r2SCAN predicts that Ba6Ag5Bi in Immm has an E_f of -0.40 eV atom⁻¹.
r²SCAN+rVV10 gives BeSn2Br6 in C2/c, monoclinic an E_f of -0.88 eV atom⁻¹.
r²SCAN+rVV10 predicts that PaHCl2 in P63/mmc, hexagonal has an E_f of -1.60 eV atom⁻¹.
r2SCAN predicts that Ba2IrGa7 in P-4m2, tetragonal has an E_f of -0.46 eV atom⁻¹.
r2SCAN predicts that Ti4CoGa3 in Pmm2, orthorhombic has an E_f of -0.42 eV atom⁻¹.
r2SCAN gives RbSn(SO4)2 in P-3, trigonal an E_f of -1.59 eV atom⁻¹.
r2SCAN gives Ti2Cu3 in I4/mmm, tetragonal an E_f of -0.10 eV atom⁻¹. As measured, Ti2Cu3 (I4/mmm) has a formation enthalpy of -46.8 kJ/mol (calorimetry).
r²SCAN+rVV10 gives BaSn6Te8 in P-3, trigonal an E_f of -0.42 eV atom⁻¹.
r²SCAN+rVV10 gives Cs2Pd3Te4 in Fmmm an E_f of -0.75 eV atom⁻¹.
r²SCAN+rVV10 predicts that CaAg3Cl6 in P-1, triclinic has an E_f of -1.24 eV atom⁻¹.
r2SCAN gives Y12Co6Pb in Im-3 an E_f of -0.18 eV atom⁻¹.
r²SCAN+U predicts that Na2WF6 in P42/mnm, tetragonal has an E_f of -2.92 eV atom⁻¹.
r2SCAN gives Ca2ZnGe2 in C2/m an E_f of -0.64 eV atom⁻¹.
r2SCAN gives Na2Eu2Ti3O10 in I4/mmm an E_f of -3.05 eV atom⁻¹.
r2SCAN predicts that CrMnAl24 in C2/m has an E_f of -0.06 eV atom⁻¹.
r²SCAN+U+rVV10 gives C4H8N2NiO6 in P21/c, monoclinic an E_f of -0.78 eV atom⁻¹.
r2SCAN predicts that IrPd5Zn6 in Cmmm, orthorhombic has an E_f of -0.55 eV atom⁻¹.
r²SCAN+U+rVV10 gives C4H9Li2MoNO9 in C2/m, monoclinic an E_f of -1.15 eV atom⁻¹.
r2SCAN predicts that Ca2Pt7GaSi3 in I-4m2, tetragonal has an E_f of -0.91 eV atom⁻¹.
r²SCAN+rVV10 gives RbK5I6 in C2/m, monoclinic an E_f of -1.70 eV atom⁻¹.
r2SCAN gives TiRhPd2 in P4/mmm, tetragonal an E_f of -0.63 eV atom⁻¹.
r2SCAN gives Ti6Pd5Au in Immm, orthorhombic an E_f of -0.53 eV atom⁻¹.
r2SCAN predicts that Y5Fe in C2/m, monoclinic has an E_f of 0.12 eV atom⁻¹.
r2SCAN predicts that L21 Ru2TiAl has an E_f of -0.83 eV atom⁻¹.
r²SCAN+rVV10 predicts that C12H16CdN2O10 in P-1, triclinic has an E_f of -0.63 eV atom⁻¹.
r²SCAN+rVV10 gives Tb4Bi3 in I-43d an E_f of -0.97 eV atom⁻¹.
r²SCAN+U predicts that Na2MoF6 in P42/mnm, tetragonal has an E_f of -2.93 eV atom⁻¹.
r2SCAN gives CaIrGa3Al in Pmma, orthorhombic an E_f of -0.61 eV atom⁻¹.
r2SCAN predicts that K2UO2S2 in C2/m, monoclinic has an E_f of -2.31 eV atom⁻¹.
r2SCAN predicts that V12ZnSn3 in Pmmm, orthorhombic has an E_f of -0.10 eV atom⁻¹.
r²SCAN+rVV10 predicts that Ba6As2SeS in P21/c, monoclinic has an E_f of -1.57 eV atom⁻¹.
r2SCAN predicts that Ba2Au2Al6Si3 in I4mm, tetragonal has an E_f of -0.44 eV atom⁻¹.